C<sub>4</sub>H<sub>6</sub>Cl<sub>10</sub>Ge<sub>4</sub> (space group P-1), uniaxial strain ε = -0.5% along [010]
functional: LDA
atomic volume: 17 A^3/atom

LiCdCl3 (space group Cmc21)
functional: rev-vdW-DF2
atomic volume: 23 A^3/atom

Al<sub>4</sub>ZrGeO<sub>10</sub> (space group Amm2)
functional: rigid-ion Morse (force field)
atomic volume: 10 A^3/atom

Na2CdSiSe4 (space group I-42m)
functional: PET-MAD-S 1.6 (machine-learned potential)
atomic volume: 28 A^3/atom

TaNb3As4Se4 (space group C2), at 2.5 GPa
functional: r²SCAN
atomic volume: 19 A^3/atom

zirconium molybdate (ZrMo<sub>2</sub>O<sub>8</sub>) (space group C2/m), uniaxial strain ε = -0.8% along [001]
functional: rev-vdW-DF2
atomic volume: 15 A^3/atom
observed: unstrained ZrMo2O8 (C2/c): volume 13.00 Å³/atom (diffraction)

C<sub>8</sub>H<sub>12</sub>S<sub>4</sub> (space group P-1)
functional: rVV10
atomic volume: 11 A^3/atom

Ba<sub>3</sub>Au<sub>2</sub>Zn<sub>2</sub>P<sub>4</sub> (space group P-3m1), at 4 gigapascals
functional: r²SCAN
atomic volume: 23 A^3/atom

Ag<sub>2</sub>Cu<sub>4</sub>Pt (space group Imm2)
functional: r²SCAN
atomic volume: 14 A^3/atom

ordered Hf<sub>0.8</sub>Zr<sub>0.2</sub>S<sub>1.8</sub>Te<sub>0.2</sub> (space group P3m1), (0001) in-plane biaxial strain of +0.5%
functional: rev-vdW-DF2
atomic volume: 23 A^3/atom

TaHfW<sub>2</sub> (space group Fm-3m)
functional: vdW-DF2
atomic volume: 19 A^3/atom

Al6PSb5 (space group Pmmm)
functional: r²SCAN
atomic volume: 21 A^3/atom

titanium diboride (TiB<sub>2</sub>) (space group R-3m)
functional: PET-OMat-S (machine-learned potential)
atomic volume: 9 A^3/atom
observed: TiB2 (P6/mmm): volume 8.55 Å³/atom (diffraction)

Sr<sub>2</sub>HfO<sub>4</sub> (space group I4/mmm), at 15 gigapascals
functional: r²SCAN
atomic volume: 14 A^3/atom

Ti<sub>4</sub>InN<sub>2</sub>S (space group P-6m2)
functional: HSE06
atomic volume: 13 A^3/atom

FeCo<sub>5</sub>Zn<sub>2</sub> (space group I4/mmm)
functional: BEEF-vdW
atomic volume: 12 A^3/atom